In the lab, unstrained SiC (phase not stated) shows a static permittivity of 9.66 (single crystal, 300 K). 2H-SiC (space group P63mc) (-2.25% uniaxial strain along [11-20]) was studied in PBEsol, where its static dielectric constant equals 10.6.
Within Stillinger-Weber (force field), ordered CdS0.5Se0.5 (space group R3m, No. 160) ((0001) biaxial strain, ε = +0.5%) is found to have an atomic volume of 26.4 Å³/atom.
Within PET-OMat-S (machine-learned potential), MgKAs (space group P4/nmm, No. 129) is found to have a formation energy from the elements of -0.68 eV atom⁻¹.
Within PBE+D3(BJ), TiSn4S10 (space group P-3m1) is found to have a calculated E_g^dir of 0.592 eV.
In2AlP3 (space group P3m1) was studied in PBEsol, where its calculated E_g equals 1.04 eV.
A sheet of V2SSe3 was studied in PW91, where its calculated E_g equals 0.00 eV.
Within LDA, SnPbSTe (space group Amm2, No. 38) (remark: doubtful: it includes the strain energy of another functional's geometry) is found to have a formation energy from the elements of -0.30 eV atom⁻¹.
Measurements on unstrained NiFe3N (Pm-3m) find a saturation moment per atom of 1.43 μB (powder). NiFe3N (space group Pm-3m, No. 221) (+0.75% uniaxial deformation along [110]) was studied in LDA, where its magnetization M equals 1.23 μB per atom.
Within MACE-MPA-0 (machine-learned potential), La5YO9 (space group R3) is found to have an elastic stiffness c44 of 56.61 GPa, a polycrystalline Poisson's ratio ν (Hill average) of 0.376, a longitudinal sound speed in the polycrystalline material of 4.854 km s⁻¹, an isotropic aggregate V_S of 2.166 km s⁻¹ and a Debye characteristic temperature from elastic data of 288.1 K.
Within MACE-MPA-0 (machine-learned potential), NiPt2Co (space group Pmm2, No. 25) is found to have an atomic volume of 13.6 Å³/atom.
Within PBE+U, Fe4Sc2O9 (space group P21/c, No. 14) is found to have a formation energy from the elements of -2.31 eV atom⁻¹.
Within PET-OMat-S+D3(BJ) (machine-learned potential), ordered Hg0.8Zn0.2S0.4Se0.6 (space group Imm2, No. 44) is found to have a lowest Γ-point phonon frequency excluding acoustic modes (imaginary reported as negative) of 12.57 1/cm.
CdAuEu (space group Pnma, No. 62) was studied in PBE+U, where its largest local magnetic moment (spin contribution) equals 6.750 Bohr magnetons.
ordered Hf0.25Zr0.375Ti0.375N (space group P2/m, No. 10) was studied in PBEsol, where its minimum first-shell distance around N equals 2.117 Å and its maximum first-shell N–neighbour separation r_max equals 2.301 Å.
Within AM05, Al4CoIr (space group Cmmm, No. 65) is found to have a near-Fermi-level density of states (DOS, window half-width ≈ 0.2 eV) of 0.429 states/eV per atom.
Within PBEsol, TcO3 (space group Pm-3m, No. 221) is found to have a polycrystalline Poisson's ratio ν (Hill average) of 0.274, a longitudinal sound speed in the polycrystalline material of 9.153 km s⁻¹, an isotropic aggregate V_S of 5.106 km s⁻¹ and a Debye characteristic temperature from elastic data of 722.2 K.